Calculated properties

Q: What does DFT-r2SCAN give for L12 Ni₃Sn (space group Pm3̄m)?
A: The volume per atom is 12.5 Å3/atom.
As measured, Ni3Sn (Pm-3m) has a volume of 13.03 Å³/atom (diffraction).

Task: estimate the DFT-r2SCAN result for N8 Zr7 (space group Fm3̄m).
Answer: volume per atom 12.7 Å3/atom

Q: What does DFT-r2SCAN give for Rh5 Sc2 Si1 (space group Pbam)?
A: The volume per atom is 14.5 Å3/atom.

Q: What does DFT-r2SCAN give for Ru1 Tm1 (space group Pm3̄m)?
A: The volume per atom is 18.4 Å3/atom.

Task: estimate the DFT-r2SCAN result for NaCl-type strontium oxide.
Answer: volume per atom 17.2 Å3/atom
In experiments on SrO (Fm-3m), the volume is 17.01 Å³/atom (diffraction).

Task: estimate the DFT-r2SCAN result for Hf4CO (space group P21/c).
Answer: volume per atom 15.7 Å3/atom

Task: estimate the DFT-PBEsol result for alpha-molybdenum digermanide.
Answer: volume per atom 15.5 Å3/atom
In the lab, it shows a volume of 15.65 Å³/atom (diffraction).

Q: What does DFT-r2SCAN give for Ni1 Si1 Ta1 (space group Pnma)?
A: The volume per atom is 13.2 Å3/atom.

Task: estimate the DFT-HSE06 result for Mg2V2O7 (space group C2/m).
Answer: volume per atom 12.1 Å3/atom
Experiment gives Mg2V2O7 (P-1) a volume of 12.13 Å³/atom (diffraction).

Q: What does DFT-r2SCAN give for Ag2 Ge1 S2 Se1 (space group Cmc2₁)?
A: The volume per atom is 23.5 Å3/atom.

Q: What does DFT-r2SCAN give for BiCd2AlO6 (space group P21/c)?
A: The volume per atom is 11.5 Å3/atom.

Q: What does r²SCAN+rVV10 give for As1 Ca1 Li1 (space group Pnma)?
A: The volume per atom is 20.2 Å3/atom.

Q: What does DFT-r2SCAN give for Zn5SeS4 (space group I-4)?
A: The volume per atom is 20.2 Å3/atom.

Task: estimate the r²SCANh result for TiV2O7 (space group Pa-3).
Answer: volume per atom 15.6 Å3/atom

Q: What does r²SCAN+rVV10 give for ordered Hg₀.₇₅Zn₀.₂₅Se (space group I4̄2m)?
A: The volume per atom is 27.2 Å3/atom.

Q: What does DFT-r2SCAN give for Ca2 N2 Pt1 (space group I4/mmm)?
A: The volume per atom is 16.1 Å3/atom.